First-principles data

[HSEsol] ordered Ge0.5Sn0.5O2 [P63mc], lattice parameters set to GeTiO4 values: calculated E_gap = 5.02 eV
[DFT-PBE] HfSi3O8 [Pmm2]: calculated E_gap = 3.41 eV
[rVV10] ordered GeS0.25Se0.75 [Pm]: calculated E_gap = 0.99 eV; vs lab value: GeS0.25Se0.75 (alloy, Pnma): band gap 1.27 eV (nanostructure, diffuse reflectance)
[DFT-PBE] Sc2GaN3 [P-3m1], uniaxially strained by -2.4% along [11-20], zero transverse strain: calculated E_gap = 0.75 eV
[DFT (LDA)] BST50 [Pmm2], at 9 GPa: calculated E_gap = 1.84 eV; vs lab value: Ba0.5Sr0.5TiO3 (alloy, Pm-3m): optical gap 3.2 eV (film, spin-coated at 8000 rpm on Si(100), annealed 850 C, reflectance Tauc plot)
[RPBE] VBC [P-6m2], (11-20)-plane biaxial strain: +2.4%: calculated E_gap = 0.00 eV
[PBE0@PBE] LaBrCl2 [Pm], uniaxial strain ε = +3% along [100]: calculated E_gap = 6.84 eV
[GW (G₀W₀@PBE)] ordered Si0.5Sn0.5 [P63mc]: calculated E_gap = 0.60 eV
[DFT (r2SCAN)] silver copper sulfide [Cmcm], uniaxial strain ε = -2.4% along [100]: calculated E_gap = 0.15 eV; vs lab value: unstrained AgCuS (room-temperature orthorhombic (beta), Cmc21): band gap 1.25 eV (powder, 300 K, diffuse reflectance)
[DFT (LDA)] W3MoS8 [P-6m2], +4.5% biaxial strain in the (0001) plane (remark: doubtful: the gap is so narrow that the bands may be crossed or inverted): calculated E_gap = 0.12 eV; vs lab value: Mo0.25W0.75S2 (alloy, P63/mmc): optical gap 1.9 eV (1 layer, reflectance contrast at room temperature)
[GW (G₀W₀@PBE)] ScSbSe2Te [R3m]: calculated E_gap = 1.44 eV
[LAK] Pb6S5Se [P-6m2]: calculated E_gap = 1.72 eV
[GW (G₀W₀@PBE)] MoSeTe [P-6m2]: calculated E_gap = 0.86 eV
[DFT-PBEsol] Sr2ZrTiO6 [Amm2], at 4 GPa: calculated E_gap = 2.63 eV
[WC] Na3In [I4/mmm]: calculated E_gap = 0.00 eV
[DFT-PBEsol] Ti3Fe5 [Im-3m], (001)-plane biaxial strain: -1%: calculated E_gap = 0.00 eV